Calculated properties

formula, symmetry, system, method, remark, result, experiment
LiSnS2, R-3m, "neutral lithium vacancy, calculated in a cell of 28 atoms", r2SCAN, -, mean radial displacement of the defect's first coordination shell (positive outward) 0.081 Å; displacement d_max of the most displaced host atom 0.102 Å, -
Zr3CoGe2, Pnma, -, PBEsol, -, lowest zone-centre optic mode frequency (negative when imaginary) 63.60 cm^-1, -
V2MoO6, P42/mnm, -, r2SCAN, -, DOS near E_F (about ±0.4 eV) 0.604 states/eV per atom, -
Y3SeS2, P-3m1, "hafnium-for-yttrium substitution (next to 6 S), substitution level 1/12", r²SCAN+SOC, -, energy of substitution 2.32 eV, -
Cs5AuO2Se, P4/mmm, "Zn substituting for Au, 1 in 4", PBEsol, "doubtful: the moment doesn't fit the electron count, so bands are partly filled on this k-mesh", calculated max. energy gap near E_F 0.936 eV; calculated HOMO-LUMO gap 0.000 eV, -
PtPd9Au2, P4/mmm, "neutral Au vacancy, 24-atom cell", LDA, -, DOS near E_F (about ±0.4 eV) 1.552 states/eV per atom, -
CaFeO2Cl (100) surface, C2/m, 9.4 Å thick layer, r2SCAN, not the ground state, EA 5.08 eV, -
PtIn6, P4/mmm, "neutral Pt vacancy, 28-atom cell, Pt-rich", PET-OMat-S (machine-learned potential), doubtful: it relaxed to a cell whose proportions differ from the given one's by over 8%, defect formation enthalpy ΔH_f 1.52 eV, -
Ti4Nb3Pt2, -, "film, in (10-10) orientation,, slab thickness of about 8 Å, surface indexed in the ordered cell", HSE12s, doubtful: this k-mesh is coarse for a metal, work function 3.83 eV, -
Fe6ZnGe, P4/mmm, -, r2SCAN, -, net magnetization 1.84 μB/atom, -
Ba2GaAsO, P-1, "neutral As vacancy, 30-atom cell, from the pure elements", r2SCAN, -, defect formation enthalpy ΔH_f 3.26 eV, -
Cu4Mg2TiSnS2Te6, Cm, -, GAM, doubtful: it includes the strain energy of another functional's geometry, mixing enthalpy with respect to Cm Cu2MgSnSTe3 and Cm Cu2MgTiSTe3 1.880 meV/atom, -
SrCo2Al9, P6/mmm, "zinc-for-cobalt substitution, substitution level 1/4", optB88-vdW, -, DOS near E_F (about ±0.4 eV) 0.299 states/eV per atom, -
hafnium(IV) silicate (HfSiO4), I41/amd, "rhenium-for-silicon substitution, 25% Re substitution", HSE06, doubtful, calculated max. energy gap near E_F 2.251 eV, undoped HfSiO4 (amorphous): band gap 6.0 eV
GaAl2N2As, P3m1, "Cd substituting for Al (site 3 of 4), 1 in 16", PBEsol, -, DOS near E_F (about ±0.4 eV) 0.097 states/eV per atom, -
ZnAg, Fd-3m, -, optPBE-vdW, -, atomic volume 16.7 Å3/atom, ZnAg (Pm-3m): volume 15.72 Å³/atom (diffraction)